First-principles data

formula; space group; case; theory; remark; result; observed
BaSn₂Te₃; P3̄m1, trigonal; +2.4% uniaxial strain parallel to [0001]; PET-OMat-S (machine-learned potential); -; "ΔE vs. the undeformed cell 2.217 meV/atom; axial stress under uniaxial loading (tensile positive) 0.806 GPa"; -
KGaTe₂; I4̄2d, tetragonal; -; PET-MAD-S 1.6 (machine-learned potential); -; volume 36.2 Å^3/atom; -
KMgSbBr₂Cl₄; C2, monoclinic; -; M05; -; computed minimum direct band gap 5.118 eV; -
Ti₅Al₂C₂N; R3̄m, rhombohedral; -; r²SCAN; -; "a-axis length 3.043 Å; c 48.18 Å; density 4.271 g/cm³; nearest-neighbor distance averaged over all atoms 2.241 Å"; -
MgScTi₄Ni₆; I4/mmm, tetragonal; -1.6% uniaxial strain parallel to [110]; mBEEF; -; DOS within ~0.4 eV of E_F 0.898 states/eV per atom; -
MnPd₅P; P4/mmm, tetragonal; -; TASK; -; magnetic moment per atom 0.67 Bohr magnetons per atom; saturation moment per atom 0.5714 μB (anti-CeCoIn5-type tetragonal, powder, 2 K, isothermal magnetization)
Ga₂In₄AsSb₅; Pmm2, orthorhombic; -; r²SCAN; -; computed E_gap 0.00 eV; -
ordered Li₄Sn₀.₅Si₀.₅O₄; Amm2, orthorhombic; -; evGW@r2SCAN; -; computed E_gap 7.26 eV; -
Ta₂MoS₄Se₂; P6̄m2, hexagonal; biaxially strained by +1.5% in the (0001) plane; DFT-LDA; -; "DOS within ~0.2 eV of E_F 0.594 states/eV per atom; ΔE vs. the undeformed cell 6.469 meV/atom; mean in-plane stress (negative in compression) 3.576 GPa"; -
LaZr; Pm-3m; on the lattice of LaIn; r2SCAN+SOC; -; "DOS within ~0.2 eV of E_F 1.603 states/eV per atom; Fermi velocity averaged over the Fermi surface 2.589 10⁵ m/s"; -
ordered InAs₀.₂₅Sb₀.₇₅; Pc, monoclinic; -; MACE-MPA-0 (machine-learned potential); -; "v_L (polycrystal) 3.488 km s⁻¹; polycrystalline transverse sound velocity 1.800 km s⁻¹; θ_D from the mean sound velocity 184.4 K"; -
Y₃Ga₂PbGe; Cm, monoclinic; -; PET-OMAD-S (machine-learned potential); without LO-TO splitting; highest phonon wavenumber at q = 0 (without LO–TO splitting) 262 1/cm; -
Ti5Co2; C2/c; +1% uniaxial strain along [010]; r²SCAN; doubtful: the average over energy may be far from the value at the Fermi level itself, and can even change the other way; DOS within ~0.4 eV of E_F 0.882 states/eV per atom; -
B₄BiAsSb₂; Amm2, orthorhombic; (001) in-plane biaxial strain of +1.6%, no out-of-plane cell relaxation; HSE; -; "onset energy of strong light absorption (abs. coeff. 10/μm) 3.107 eV; R at 589 nm 30.23 %; index of refraction at 589 nm 3.442; k (589 nm) 0.038; index of refraction at 193 nm 2.284; k (193 nm) 3.147"; -
Ta8Ru3Zn; P4/mmm; -; r2SCAN-L; -; computed E_gap 0.00 eV; -
D022 tantalum trialuminide; I4/mmm, tetragonal; -; DFT-LDA; -; "DOS within ~0.2 eV of E_F 0.169 states/eV per atom; Fermi velocity averaged over the Fermi surface 3.219 10⁵ m/s"; -